First-principles data

Compound & Symmetry & System & Functional & Work function [eV] & expt. \\
\hline
Mo$_{3}$W & Cmmm & (010) slab, d$_{slab}$ = 6.7 Å & WC & 4.52 & - \\
rutile-type molybdenum dioxide & - & (001) slab, d$_{slab}$ = 5.4 Å & revPBE & 3.84 & MoO2 (monoclinic distorted rutile, P21/c): work function 5.15 eV (VLEED) \\